Neutral Al on the In site (Al_{In}) in tetragonal ordered In₀.₂₅Ga₀.₂₅Al₀.₅N (space group P-42m) (32-atom cell, chemical potentials of the pure elements) was studied in DFT (LDA) (remark: doubtful: it includes the strain energy of another functional's geometry), where its defect formation energy equals -3.05 eV.
A neutral F monovacancy (V_{F}) (site 1 of 2) in orthorhombic Y₂PF₃ (space group Cmmm) (24-site supercell) was studied in DFT-PBEsol (remark: doubtful: the moment doesn't fit the electron count, so bands are partly filled on this k-mesh), where its total spin magnetic moment of the cell equals 0.554 μB and its maximum atom-resolved spin moment equals 0.014 μB.
In the lab, PbS (Fm-3m) shows an ionisation energy of 5 eV (photoemission threshold). The (0 0 1) face of galena (lead sulphide) (17.7 Å slab) was studied in DFT-PBE, where its VBM depth below vacuum equals 4.47 eV.
Within DFT (LDA), tetragonal ordered NaTa₀.₅Nb₀.₅O₃ (space group P4/m) is found to have a computed band gap E_g of 1.82 eV.
Within DFT-PBE, trigonal Al₃NPAs(11-20) surface (space group P3m1) (5.5 Å slab) is found to have a computed smallest direct gap of 0.723 eV.
Within PET-OMat-S (machine-learned potential), monoclinic Al₅InAs₅P (space group Cm) is found to have an atomic volume of 23.9 Å3/atom.
Within DFT (LDA), tetragonal PdPtS₂ (space group I4₁22) (remark: doubtful: it includes the strain energy of another functional's geometry) is found to have a ΔH_f of -0.50 eV/atom.
trigonal SrAl₂Si₂(10-11) surface (space group P-3m1) (6.5 Å slab) was studied in SevenNet-l3i5 (machine-learned potential), where its surface formation energy equals 0.63 J/m².
Zn substituting for Pd (site 1 of 2) in Pd3Ni4Ge4Si (space group Fmm2) (1 in 6) was studied in DFT (LDA) (remark: doubtful: it includes the strain energy of another functional's geometry), where its energy of substitution equals 0.73 eV.
orthorhombic ordered Ga₀.₈Al₀.₂As (space group Imm2) was studied in DFT-PBEsol, where its a equals 4.028 Å, its lattice parameter b equals 20.11 Å, its lattice parameter c equals 5.682 Å, its crystal density equals 4.909 g/cc, its average nearest-neighbour interatomic distance equals 2.461 Å and its separation of the closest pair of atoms equals 2.458 Å.
Within PBE0@PBE, a sheet of AlCl3 (space group C2/m) (4 layers) is found to have a computed band gap E_g of 7.50 eV.
A two-dimensional crystal of Pb₃BiSb₅Te₁₂ was studied in DFT-PBE (remark: doubtful: it includes the strain energy of another functional's geometry), where its enthalpy of mixing from the two-dimensional end members PbBi₂Te₄ and PbSb₂Te₄ of the same structure type equals -0.219 meV/atom.
Within DFT (LDA), orthorhombic CaZrGa₂Pb₂(0 1 0) surface (space group Amm2) (6.5 Å slab) (remark: doubtful: it includes the strain energy of another functional's geometry) is found to have a surface formation energy of 1.04 J/m².
Within SevenNet-0 (machine-learned potential), neutral interstitial Li (Liᵢ) in tetragonal InB₂P₂As (space group I-4m2) (30-atom cell, chemical potentials of the pure elements) is found to have a defect formation energy of -0.06 eV.
Within revTPSS, Sb at the Te position (Sb_{Te}) in trigonal MoReS₃Te (space group P3m1) (substitution level 1/4) is found to have a D(E) averaged from about 0.4 eV below to about 0.4 eV above E_F of 0.274 states/eV per atom.
Within DFT-PBE, TiWCS (space group P-6m2) is found to have a D(E) averaged from about 0.4 eV below to about 0.4 eV above E_F of 0.436 states/eV per atom.
Within DFT-PBEsol, trigonal SnGe₄C(11-20) surface (space group P3m1) (5.8 Å slab) is found to have a D(E) averaged from about 0.2 eV below to about 0.2 eV above E_F of 0.219 states/eV per atom.
Experimentally, bulk In2S3 (β, I41/amd) has a smallest direct gap of 2.03 eV (300 K, optical). Within DFT (LDA), a two-dimensional crystal of rhombohedral In₂S₃ (indium sulphide) (space group R-3m) (3 monolayers) is found to have a computed smallest direct gap of 0.892 eV.
beta-germanium(IV) nitride(0001) surface (space group P6₃/m) (4.7 Å slab) was studied in PBE0@PBE, where its electron affinity χ equals 5.24 eV.
tetragonal CsRb₂TaO₈ (space group I-42m) was studied in DFT-r2SCAN, where its polycrystalline shear wave velocity equals 1.721 km s⁻¹ and its θ_D^el equals 220.1 K.
A two-dimensional crystal of rhombohedral molybdenum(IV) sulfide (2 monolayers) was studied in HSE06@PBE, where its computed smallest direct gap equals 2.144 eV.
Within DFT-PBE, C substituting for N in Ti2NCl (space group P-6m2) (1 in 9) is found to have a D(E) averaged from about 0.4 eV below to about 0.4 eV above E_F of 0.619 states/eV per atom.
Measurements on Li2S (Fm-3m) find a formation enthalpy of -441.4 kJ/mol (298 K). Within DFT (LDA), antifluorite Li2S (space group Fm-3m) (remark: doubtful: it includes the strain energy of another functional's geometry) is found to have a ΔH_f of -1.46 eV/atom.
rhombohedral CdPb(11-20) surface (space group R-3m) (10.1 Å slab) was studied in DFT (LDA), where its workfunction equals 4.12 eV.
Within r²SCAN+SOC, the (001) surface of RhGe (space group Pnma) (12.9 Å film) (remark: doubtful: it includes the strain energy of another functional's geometry) is found to have a surface formation energy of 1.72 J/m².
Within DFT-r2SCAN, a neutral Ga-on-Ti antisite (site 1 of 2) in Ti6GaPb (space group P-6m2) (24-atom cell) is found to have a D(E) averaged from about 0.4 eV below to about 0.4 eV above E_F of 1.055 states/eV per atom.
A two-dimensional crystal of InSbTe₃ was studied in LAK (remark: doubtful), where its workfunction equals 4.95 eV.
When AlN (P63mc) is measured, the ionisation energy is 9.5 eV (air-exposed epitaxial film, unchanged after sputter and anneal, synchrotron ARUPS). rock-salt aluminium nitride(1 1 0) surface (12.9 Å slab) was studied in PBE0@PBE, where its VBM depth below vacuum equals 5.89 eV.
A two-dimensional crystal of hexagonal Cu₂Bi₂Al₂S₃Cl₈ (space group P6₃/m) (layer count 1) was studied in DFT-HSE06, where its computed smallest direct gap equals 2.332 eV.
Within HSE06@PBE, trigonal Cd₂ZnTe₃(11-20) surface (space group P3m1) (9.2 Å slab) is found to have a computed band gap E_g of 2.13 eV.
Within rev-vdW-DF2, monoclinic ordered InTe₀.₂₅Se₀.₂₅S₀.₅ (space group Pm) is found to have a ΔH_f of -0.47 eV/atom.
tetragonal PbSnTe₂(1 1 0) surface (space group P4/mmm) (9.5 Å slab) was studied in DFT-PBEsol, where its surface formation energy equals 0.27 J/m².